WC predicts that NaLa2O3H in Immm has a volume per atom of 13.5 Å³/atom.
r2SCAN gives Mg3RuPd2Pb3 in P-62m, no. 189 a ΔE_f of -0.23 eV/atom.
PBEsol predicts that CoPd3 in Pmmn (on the lattice of CoNi3) has a net spin moment of 0.73 μB per atom. As measured, unstrained CoPd3 (alloy, Fm-3m) has a saturation moment per atom of 0.85 μB (magnetic induction).
HSE06 predicts that C6H18Cr2N12 in R-3, no. 148 (at 4 GPa) has a m_h* (harmonic average over directions) of 4.068 m_0 and a maximum atom-resolved spin moment of 2.701 Bohr magnetons.
r2SCAN gives Cs2CoF6 in Fm-3m a volume per atom of 19.6 Å³/atom. Experiment gives it a volume of 19.68 Å³/atom (diffraction).
r²SCAN+D3(BJ) gives C6H9BrN2Se2 in C2/c, no. 15 (remark: doubtful: the cell isn't fully relaxed) a volume per atom of 11.9 Å³/atom.
r2SCAN gives Ir2Pt2Cu3 in C2/m, no. 12 a volume per atom of 13.6 Å³/atom.
r2SCAN gives UAl3 in Pm-3m, no. 221 (+1.5% uniaxial strain along [001]) (remark: not the ground state; doubtful; without LO-TO splitting) an ω_max(Γ) of 268 cm^-1.
HSE06 predicts that Pb7S5Se2 in R-3m has a calculated electronic band gap of 0.83 eV.
LDA gives cubic perovskite SrFeO3 in Pm-3m, no. 221 a volume per atom of 10.5 Å³/atom.
HSE06 predicts that K2Na2PoSe in P4/nmm, no. 129 has a volume per atom of 33.3 Å³/atom.
WC predicts that CaSn2S3 in P-3m1, no. 164 (at 4.5 GPa) has a calculated minimum direct band gap of 0.312 eV.
PBEsol gives EuHCl in P4/nmm, no. 129 (+0.5% uniaxial strain along [110]) a net spin moment of 2.33 μB per atom.
DD-r²SCANH predicts that Sr2LaTaO6 in R-3, no. 148 (on the lattice of Ba2LaTaO6) has a calculated electronic band gap of 5.99 eV.
r²SCAN+rVV10 gives CSe2 in Cmce (at 1.5 GPa) a calculated electronic band gap of 1.63 eV.
PBEsol predicts that WCo2Zn in P4/mmm (-1.6% biaxial strain in the (001) plane) has an electronic density of states near the Fermi level (within about 0.2 eV) of 0.747 states/eV per atom, an average v_F of 3.853 10⁵ m/s, an E_strained − E_unstrained of 6.119 meV atom⁻¹ and an average in-plane stress (σ_xx + σ_yy)/2 (tensile > 0) of -5.044 GPa.